Computed values

Within r²SCAN, orthorhombic La3Os (Cmcm, no. 63) is found to have an energy of formation of -0.13 eV per atom.
Within r²SCAN, ScNb7 (P4/mmm) (no spin) is found to have an energy of formation of 0.08 eV per atom.
hexagonal ReAg3P2 (P-6m2, no. 187) was studied in GGA-PBEsol, where its energy of formation equals -0.12 eV per atom.
Within r2SCAN+rVV10, cubic zinc monoarsenide (ZnAs) (F-43m, no. 216) is found to have an energy of formation of 0.04 eV per atom.
L12 YAl3 (Pm-3m) was studied in r²SCAN, where its energy of formation equals -0.44 eV per atom. Experimentally, YAl3 (P63/mmc) has a formation enthalpy of -185.6 kJ/mol, or -0.4809 eV/atom (Calvet calorimetry).
Within r2SCAN+rVV10, rhombohedral TlPd2Se3 (R-3m, no. 166) is found to have an energy of formation of -0.43 eV per atom.
hexagonal Sr3(BO3)P (P6_3/mmc, no. 194) was studied in r²SCAN, where its energy of formation equals -2.57 eV per atom.
Within r²SCAN, orthorhombic Y5Pt4 (Pnma, no. 62) is found to have an energy of formation of -1.23 eV per atom.
Within r²SCAN, cubic PMW is found to have an energy of formation of -2.08 eV per atom.
C14 Laves phase ThTc2 was studied in r²SCAN, where its energy of formation equals -0.13 eV per atom.
Ni3CoO4 (R-3m) was studied in r2SCAN+U, where its energy of formation equals -1.23 eV per atom.
hexagonal CaNiAs (P-6m2, no. 187) was studied in r²SCAN, where its energy of formation equals -0.91 eV per atom.